DFT results

Formula & Symmetry & Functional & Remark & ΔE$_f$ [eV per atom] & lab value \\
\hline
ScCo8Ni3Ga4 & R-3m & DFT (PBE) & - & -0.2 & - \\
AgNiNbO4 & P4322 & PBE+U & - & -1.9 & - \\
SnGe & P6$_3$mc, no. 186 & PET-MAD-S 1.6 (machine-learned potential) & - & 0.0 & - \\
CdZnO$_2$ & R3m, no. 160 & DFT (PBEsol) & - & -1.2 & - \\
TiW3CN3 & P3m1 & WC & doubtful: it includes the strain energy of another functional's geometry & -0.5 & - \\
NbV$_3$O$_8$ & Cmmm, no. 65 & DFT (PBE) & doubtful: it includes the strain energy of another functional's geometry & -2.4 & - \\
Bi$_4$AsO$_4$I & C2/m, no. 12 & r2SCAN meta-GGA & - & -0.9 & - \\
Hf$_5$Te$_4$ & I4/m, no. 87 & DFT (PBEsol) & - & -0.7 & - \\
ScB$_7$N$_8$ & Imm2, no. 44 & DFT-LDA & doubtful: it includes the strain energy of another functional's geometry & -1.0 & - \\
Pd$_3$Au$_3$Sn$_2$ & R$\bar{3}$m, no. 166 & r²SCAN+rVV10 & doubtful: it includes the strain energy of another functional's geometry & -0.3 & - \\
ZrTiO$_4$ & Pmn2$_1$, no. 31 & revPBE & doubtful: it includes the strain energy of another functional's geometry & -3.0 & ZrTiO4 (alloy, Pbcn): formation enthalpy -2024 kJ/mol (298 K, oxide-melt solution calorimetry) \\
NaLiMn$_2$Se$_4$ & Pm, no. 6 & DFT (PBEsol) & doubtful: it includes the strain energy of another functional's geometry & -0.5 & - \\
CoNiCu & P3m1 & PET-OMat-S (machine-learned potential) & - & 0.1 & - \\
orthorhombic CuTe & - & r²SCAN+D3(BJ) & - & -0.1 & formation enthalpy -23.19 kJ/mol (powder, 298 K, high-speed emf) \\
Na$_3$CaLaSe$_4$ & P$\bar{4}$3m, no. 215 & DFT (PBEsol) & - & -1.3 & - \\
HfZrVN$_3$ & P$\bar{3}$m1, no. 164 & MACE-MPA-0 (machine-learned potential) & - & -1.5 & - \\